TaWSi2C4 (P3m1) was studied in MACE-MPA-0 (machine-learned potential), where its formation energy equals 0.0 eV per atom.
Within LDA, KCl2F (P4/mmm) (on the lattice of RbCl2F) is found to have a static dielectric constant of 16.
Within r²SCAN, Hg3ZnS3Te (Pm) is found to have a lowest optical phonon at the zone centre (negative if imaginary) of 21.79 cm⁻¹.
Y2PdGa (P4/mmm) was studied in v2-sregTM, where its density of states within about 0.2 eV of the Fermi level equals 0.568 states/eV per atom and its mean Fermi velocity equals 4.212 10⁵ m/s.
Within PET-OMat-S (machine-learned potential), Ca3Sn (Pm-3m) is found to have a formation energy of -0.4 eV per atom.
Zr3Nb3Ir2 (R32) was studied in r²SCAN, where its formation energy equals -0.5 eV per atom.
Within MACE-MPA-0 (machine-learned potential), NaO2Cl (C2/c) (+1% uniaxial strain along [001]) is found to have a volume of 16 Å³ per atom.
Sn2Pb3Se2Te3 (R3m) was studied in GW (G0W0 from r2SCAN), where its theoretical smallest direct gap equals 0.571 eV.
Within PET-OMat-S (machine-learned potential), LuScO2S (P4mm) is found to have a volume of 17 Å³ per atom.
Within GGA-PBEsol, ZrGeTe (P4/nmm) is found to have an elastic constant C44 of 79.30 GPa, a Poisson's ratio (Hill average) of 0.236, a longitudinal speed of sound in a polycrystal of 4.928 km/s, a transverse speed of sound in a polycrystal of 2.897 km/s and an elastic Debye temperature of 346.1 K.
Ag2ZnGeS2Te2 (Fmm2) was studied in PET-OMat-S (machine-learned potential) (remark: without LO-TO splitting), where its highest zone-center phonon frequency equals 289 cm⁻¹.
Within GGA-PBEsol, Ag3Ge (Pm-3m) is found to have a volume of 17 Å³ per atom.
Within r2SCAN+D3(BJ)-ATM, In4NSb2As (Pmm2) is found to have a volume of 27 Å³ per atom.
Within GGA-PBEsol, gallium oxide (Pnma) (remark: doubtful: the cells may differ in a second way, such as a distortion that only some of them made, so their differences needn't come from the stated change) is found to have a volume of 12 Å³ per atom. As measured, Ga2O3 (C2/m) has a volume of 10.44 Å³/atom (273 K, diffraction).
BeZn3Te4 (R3m) was studied in PBE0-1/3, where its theoretical band gap equals 3.8 eV.
Within LDA, RbZnI3 (Cmc2_1) (remark: doubtful: it relaxed to a cell whose proportions differ from the given one's by over 8%) is found to have a formation energy of -1.3 eV per atom.
BaLaS2F (P4/nmm) (+1% biaxial strain in the (100) plane, other dimensions held) was studied in revPBE0, where its lowest optical phonon at the zone centre (negative if imaginary) equals 19.42 cm⁻¹.
Within HISS, Cu3Au-type MnNi3 (+2% uniaxial strain along [001]) (remark: doubtful: the run may have ended in a false, metastable or unconverged electronic or spin state) is found to have a density of states within about 0.2 eV of the Fermi level of 0.335 states/eV per atom, a spin polarisation near the Fermi level of -32.10 %, an energy relative to the unstrained cell of -0.146 meV/atom and a uniaxial stress, positive in tension of 0.741 GPa.
MoIrNiZn (I-4m2) (on the lattice of TaIrNiZn) was studied in HSE06, where its theoretical band gap equals 0.0 eV.
magnesium dititanate (Cmcm) (on the lattice of MgCr2O5) was studied in r²SCAN (remark: without LO-TO splitting), where its highest zone-center phonon frequency equals 746 cm⁻¹. In experiments on MgTi2O5 (Cmcm), the highest zone-centre phonon is 784 cm⁻¹ (at room temperature, by Raman spectroscopy, on a powder).
TiWCAs (P-6m2) was studied in GGA-PBEsol, where its formation energy equals -0.6 eV per atom.
Sr3CaRu4P4 (I4mm) was studied in PET-OMat-S (machine-learned potential) (remark: doubtful: the cell and its end members may not have kept one structure), where its energy of mixing from SrRuP and CaRuP in the P4/nmm structure equals -1.237 meV/atom.
Y3HfO (Pm-3m) was studied in LAK, where its volume equals 24 Å³ per atom.
Within HSEsol, Y2AuAg (Amm2) is found to have a volume of 24 Å³ per atom.